Simulation summary

- SrNaGeSe (No. 111): HSE06 theoretical least direct gap 0.66 eV, theoretical band gap with spin-orbit coupling 0.19 eV
- Bi2Ag4O5 (No. 52): HSE06 theoretical least direct gap 2.91 eV
- CdMgCu2Ag2Si2Te8 (No. 1): HSE06 theoretical least direct gap 1.71 eV
- cubic AlLaO3: HSE06 theoretical least direct gap 5.02 eV; vs lab value: AlLaO3 (R-3c): band gap = 5.6 eV (single crystal, optical measurement)
- AlCa2SbO6 (No. 14): HSE06 theoretical least direct gap 5.33 eV, theoretical band gap with spin-orbit coupling 5.24 eV
- AlInNaKF6 (No. 216): HSE06 theoretical least direct gap 5.28 eV
- In2Pt2O7 (No. 227): HSE06 theoretical least direct gap 3.82 eV, theoretical band gap with spin-orbit coupling 3.58 eV
- W2ZrO8 (No. 2): HSE06 theoretical least direct gap 3.50 eV; vs lab value: W2ZrO8 (P213): band gap = 4.0 eV (powder)
- Sr2GaS3 (C2/m): HSE06 theoretical least direct gap 2.77 eV, theoretical band gap with spin-orbit coupling 2.68 eV
- HgAs2 (No. 164): HSE06 theoretical least direct gap 1.31 eV
- Cs3KAu2Br2 (P4/mmm): HSE06 theoretical least direct gap 1.55 eV, theoretical band gap with spin-orbit coupling 0.51 eV
- AlF3 (P6/mmm): HSE06 theoretical least direct gap 10.52 eV; vs lab value: AlF3 (R-3c): band gap = 11.0 eV (approximate value)